compound & symmetry & system & functional & remark & result & experimental value \\
\hline
Al$_4$CoRhRu$_2$ & P4/mmm & - & SevenNet-l3i5 (machine-learned potential) & - & formation energy -0.81 eV/atom & - \\
CoGa$_2$La$_2$Mn & P4/nmm & - & PBE & - & largest single-site spin moment (m$_{max}$) 3.310 μ_B & - \\
lithium niobate-type GeO$_3$Zn & - & biaxially strained by -1% in the (0001) plane & PBE+D3 & - & reciprocal of the direction-averaged inverse hole effective mass 2.363 mₑ; E(ε) − E(0) 2.724 meV/atom; direction-averaged in-plane stress σ$_{ip}$ (positive for tension) -4.429 GPa & - \\
ordered MoS$_{1.5}$Te$_{0.5}$ & P3m1 & [0001] axis strained uniaxially by -0.75% & PET-OMat-S+D3(BJ) (machine-learned potential) & - & lowest optical phonon frequency at Γ (imaginary shown as negative) 31.06 cm^-1 & - \\
Na$_2$O$_3$Pt & Fddd & - & WC & - & reciprocal of the direction-averaged inverse hole effective mass 1.895 mₑ & - \\
BiI$_2$S$_2$Sb & Pmn2$_1$ & - & PBE+D3(BJ) & - & electron band mass 0.33 mₑ & - \\
As$_4$Ba$_2$Fe$_2$OTi$_2$ & I4/mmm & biaxially strained by +3.6% in the (001) plane & PBE & doubtful & cell volume per atom 20.6 Å³/atom & unstrained As4Ba2Fe2OTi2 (I4/mmm): volume = 20.16 Å³/atom (298 K, diffraction) \\
Mo$_2$S$_7$SeW$_2$ & P3m1 & - & SevenNet-l3i5+D3(BJ) (machine-learned potential) & - & VRH shear modulus G 27.02 GPa; E$_{VRH}$ 70.27 GPa; c$_{11}$ 190.9 GPa; c$_{12}$ 83.17 GPa; c$_{13}$ 14.43 GPa; c$_{33}$ 53.53 GPa & - \\
Ni$_3$Pt & C2/m & [001] axis strained uniaxially by -0.5% & PET-OMat-S (machine-learned potential) & - & cell volume per atom 12.1 Å³/atom & - \\
S$_2$Ti & - & two-dimensional crystal & PET-MAD-S 1.6 (machine-learned potential) & without LO-TO splitting & maximum zone-center phonon frequency (no LO-TO splitting) 402 cm^-1 & - \\
HfO$_7$Sr$_3$Ti & I4mm & biaxially strained by -2.4% in the (001) plane & PBEsol & - & E(ε) − E(0) 17.39 meV/atom; direction-averaged in-plane stress σ$_{ip}$ (positive for tension) -8.754 GPa & - \\
GaHSnSr & P3m1 & - & PET-OMAD-S (machine-learned potential) & - & cell volume per atom 21.2 Å³/atom & volume = 22.59 Å³/atom (diffraction) \\
AlInN$_4$Sc$_2$ & P2/m & sheared by +1.8% between the [100] and [010] axes & PBE & - & calculated smallest direct gap 1.498 eV & - \\
BiGaO3 & Pm-3m & - & HSE06@PBE & - & calculated smallest direct gap 3.034 eV & - \\
GaAlN2O8 & C2 & - & PBE & - & K$_0$ 45 GPa & - \\
HfZrNO & R3m & - & MACE-MPA-0 (machine-learned potential) & without LO-TO splitting & maximum zone-center phonon frequency (no LO-TO splitting) 502 cm^-1 & - \\
NbO$_6$Pb$_2$Tl & Amm2 & - & PBEsol & - & calculated density 8.769 g cm⁻³; average nearest-neighbour interatomic distance 2.031 Å; a-axis lattice constant 8.130 Å; unit-cell parameter b 6.102 Å; unit cell dimension c 6.166 Å; mean distance d$_{avg}$ of the 6 nearest atoms from the Tl site 2.243 Å & - \\
6H-CSi & P6$_3$mc & - & RPBE+D3 & doubtful: it includes the strain energy of another functional's geometry & E − E(P3m1) -0.79 meV/atom & - \\
Fe$_2$O$_6$SnSr & P4/mmm & at a pressure of 8 GPa & LDA & - & cell volume per atom 10.0 Å³/atom & - \\
GeS & - & sheet, +1.5% biaxial strain in its plane & PBEsol & - & E$_{vac}$ − E$_{VBM}$ 4.83 eV & - \\
Mg$_5$O$_6$Zn & P31m & at a pressure of 5 GPa & HSE06@PBE & - & calculated energy gap 4.83 eV & - \\
MoReSe$_4$ & - & two-dimensional crystal & RPBE & - & density of states N(E) averaged over approximately E$_F$ ± 0.2 eV 0.523 states/eV per atom & - \\
InB2P2As & I-4m2 & - & PET-OMat-S (machine-learned potential) & - & cell volume per atom 16.6 Å³/atom & - \\
BaO$_6$SnZr$_2$ & P4/mmm & - & PBE0@PBE & - & calculated smallest direct gap 4.742 eV & - \\